Computed values

We ran AM05 on AlB2-type VB$_2$ (+0.75% uniaxial strain along [11-20]) and found that its average volume per atom is 7.7 Å³ per atom. Experiment gives unstrained VB2 (P6/mmm) a volume of 7.82 Å³/atom (diffraction). When AlB2N2P in I-4m2 is calculated with DFT-r2SCAN, the directionally averaged hole effective mass (harmonic mean) is 0.378 m_e. When cubic InLiGe in F-43m, No. 216 (on the lattice of LiInSn) is calculated with DFT-PBEsol, the average nearest-neighbour interatomic distance is 2.893 Å and the mean Ge-site bond distance (CN = 8) is 2.893 Å. We ran PET-OMAD-S (machine-learned potential) on L12 Pt$_3$Cu and found that its transverse elastic wave velocity in the polycrystal is 1.973 km s⁻¹ and its Θ$_D$ (elastic) is 273.3 K.